Calculated properties

PET-OMat-S (machine-learned potential) gives ScH3 (scandium trihydride) [R-3c] (at 10 GPa) a volume per atom of 8.5 Å^3/atom.

DFT (r2SCAN) predicts that the indium lead zirconium oxide In2PbZrO6 [R3] has a volume per atom of 13.9 Å^3/atom.

Measurements on HgSe (F-43m) find a volume of 27.98 Å³/atom (diffraction). Stillinger-Weber (force field) gives HgSe (mercury selenide) [R3m] a volume per atom of 28.2 Å^3/atom.

DFT (r2SCAN) predicts that In3GaPAs3 [Cm] (+1% biaxial strain in the (001) plane) has a volume per atom of 26.6 Å^3/atom.

DFT (r2SCAN) gives Zn4GaAlO7 [P63/mmc] a volume per atom of 10.9 Å^3/atom.

MACE-MPA-0 (machine-learned potential) predicts that Cs2Ca2PAs [I-4m2] has a volume per atom of 35.4 Å^3/atom.

DFT-PBEsol gives Pd5Cu3 [P4/mmm] a volume per atom of 13.4 Å^3/atom.

PET-MAD-S 1.6 (machine-learned potential) gives La4Cu4O4SSe3 [P4mm] (+1.6% uniaxial strain along [110]) a volume per atom of 17.8 Å^3/atom.

SCAN predicts that the barium bismuth hafnium oxide BaBi2HfO6 [R3] has a volume per atom of 16.1 Å^3/atom.

Measurements on BaFBr (P4/nmm) find a volume of 25.20 Å³/atom (diffraction). DFT (LDA) gives matlockite-type BaFBr [P4/nmm] a volume per atom of 23.6 Å^3/atom.

rev-vdW-DF2 gives the scandium thallium telluride ScTlTe3 [Cmc2_1] a volume per atom of 32.9 Å^3/atom.

rVV10 predicts that C8H7NS2 [P2_1] has a volume per atom of 11.0 Å^3/atom.

r2SCAN+D4 predicts that the cesium mercury zinc selenide CsHgZnSe2 [Cmme] has a volume per atom of 31.9 Å^3/atom.

DFT (r2SCAN) predicts that the indium scandium nitride InSc7N8 [R-3m] has a volume per atom of 11.6 Å^3/atom.

DFT (r2SCAN) predicts that the La-Ir-Ni-Pb compound La3IrNi2Pb3 [P-62m] (-1.5% biaxial strain in the (0001) plane) has a volume per atom of 23.2 Å^3/atom.

DFT-PBEsol predicts that WTa5Al2 [P-4m2] has a volume per atom of 16.7 Å^3/atom.